Task: estimate the MACE-MPA-0 (machine-learned potential) result for ScHfZr6 (Amm2).
Answer: mean atomic volume 23.2 Å³/atom

Q: What does r2SCAN give for Zr3Ta2C5 (C2/m)?
A: The mean atomic volume is 12.2 Å³/atom.

Task: estimate the PET-MAD-S 1.6 (machine-learned potential) result for Ta$_3$W$_4$ (#139).
Answer: mean atomic volume 16.8 Å³/atom

Task: estimate the r2SCAN result for NaAcPo$_2$ (#166).
Answer: mean atomic volume 39.4 Å³/atom

Task: estimate the rev-vdW-DF2 result for Mg$_2$Ga$_2$S$_5$ (#12).
Answer: mean atomic volume 20.1 Å³/atom

Q: What does PET-OMat-S (machine-learned potential) give for Rh$_4$Pt$_5$Zn (#123)?
A: The mean atomic volume is 14.8 Å³/atom.

Task: estimate the r2SCAN result for VW$_3$ (#71).
Answer: mean atomic volume 15.2 Å³/atom

Task: estimate the r2SCAN result for VWSi$_4$ (#123).
Answer: mean atomic volume 13.0 Å³/atom

Q: What does vdW-DF2 give for CuFeCoGe$_2$ (#51)?
A: The mean atomic volume is 14.1 Å³/atom.

Q: What does TM give for TaMo2BC (Pmc21)?
A: The mean atomic volume is 11.6 Å³/atom.

Task: estimate the PBEsol result for Ti$_6$Ag$_3$Au$_5$ (#38).
Answer: mean atomic volume 16.4 Å³/atom

Task: estimate the LDA result for Mo$_2$IrPt$_5$ (#38).
Answer: mean atomic volume 14.6 Å³/atom

Task: estimate the OFR2 result for CaAsP$_2$ (#2).
Answer: mean atomic volume 21.0 Å³/atom

Q: What does HSE06 give for HfNiSi$_2$ (#11)?
A: The mean atomic volume is 14.2 Å³/atom.

Task: estimate the r2SCAN result for Ca$_4$MoW$_2$SeO$_{16}$ (#3).
Answer: mean atomic volume 12.9 Å³/atom

Task: estimate the HSE06 result for ordered MgHfSb$_{0.5}$As$_{0.5}$ (#63).
Answer: mean atomic volume 21.6 Å³/atom

Task: estimate the r2SCAN+rVV10 result for ordered Ta$_{0.75}$Nb$_{0.25}$Ni$_4$Al (#215).
Answer: mean atomic volume 12.0 Å³/atom

Task: estimate the PBEsol result for alpha-NbPt$_3$.
Answer: mean atomic volume 15.4 Å³/atom
Experimentally, NbPt3 (P21/m) has a volume of 15.35 Å³/atom (diffraction).

Q: What does PBEsol give for LaZn$_2$In (#51)?
A: The mean atomic volume is 21.5 Å³/atom.

Q: What does r2SCAN give for WTaAs$_3$ (#12)?
A: The mean atomic volume is 18.3 Å³/atom.

Q: What does SevenNet-l3i5 (machine-learned potential) give for ordered Y$_4$In$_{0.5}$Ga$_{1.5}$O (#6)?
A: The mean atomic volume is 25.6 Å³/atom.

Task: estimate the PBEsol result for La$_3$Ni$_2$Si$_3$ (#63).
Answer: mean atomic volume 21.1 Å³/atom

Q: What does PET-OMat-S (machine-learned potential) give for Ti$_4$Ag$_3$ (#139)?
A: The mean atomic volume is 17.4 Å³/atom.

Q: What does MACE-MPA-0 (machine-learned potential) give for Ru$_3$Co$_2$Ni (#156)?
A: The mean atomic volume is 12.7 Å³/atom.